DFT results

ordered CdSe0.6Te0.4 (space group I-4m2, #119), (100) slab, film thickness 6.6 Å by HISS → ionization energy 6.09 eV
YMgGe (space group I4/mmm, #139), Al_{Ge} center, 1-in-10 replacement by GGA-PBEsol → density of states within about 0.4 eV of the Fermi level 0.402 states/eV per atom
chalcopyrite CdSiP2, Cr_{Cd} center, 1-in-10 replacement by r²SCAN+rVV10 → substitution energy 0.41 eV
TaHfSi (space group P4/nmm, #129), (100) slab, film thickness 9.5 Å by r²SCAN → mean distance to the nearest neighbour 2.694 Å, distance between the film's outermost nuclei 7.742 Å, shortest distance between two atoms 2.665 Å
Al4Ga2N5As (space group Cm, #8), O_{N} center (site 2 of 5), 1-in-10 replacement by r²SCAN+D3(BJ) → density of states within about 0.4 eV of the Fermi level 0.094 states/eV per atom
Al12W3Ta (space group Immm, #71) by GGA-PBEsol → formation energy -0.16 eV per atom
ordered Mg0.125Zn0.875S0.625Se0.375 (space group Cm, #8), neutral V_{Zn} center (site 1 of 7), periodic cell with 32 atoms by r²SCAN+D3(BJ) (remark: doubtful: the moment doesn't fit the electron count, so bands are partly filled on this k-mesh) → net spin moment of the cell 1.039 μB, largest spin moment on one atom 0.210 μB
Zn3Cu2Ta (space group P4/mmm, #123), (110) slab, film thickness 6.0 Å by r²SCAN → surface energy 1.81 J/m²
CuTi3 (space group P4/mmm, #123) by r²SCAN+rVV10 → volume 15.5 Å³ per atom; vs measured: volume = 15.53 Å³/atom (diffraction)
RuRh4Pt7 (space group P-3m1) by r²SCAN+SOC → density of states within about 0.4 eV of the Fermi level 1.402 states/eV per atom
Ca2Pt2In (space group C2/c), (010) surface, 11.3 Å film by HSE → work function 3.35 eV
Al3Cu2Ag3 (space group R3m, #160), (11-20) slab, film thickness 4.2 Å by GGA-PBEsol → computed band gap 0.00 eV
NiPtBa2 (space group R3m, #160), (11-20) slab, film thickness 4.3 Å by HSE (remark: doubtful: it includes the strain energy of another functional's geometry) → surface energy 0.52 J/m²
Al2Ni (space group C2/m, #12), (100) slab, film thickness 19.2 Å by LDA (remark: doubtful: it includes the strain energy of another functional's geometry) → surface energy 1.30 J/m²
Al3W (space group Fmmm, #69) by EAM (force field) → volume 16.8 Å³ per atom
Ti4N2PSb (space group P-6m2) by r²SCAN → lattice constant a 3.201 Å, lattice constant c 12.00 Å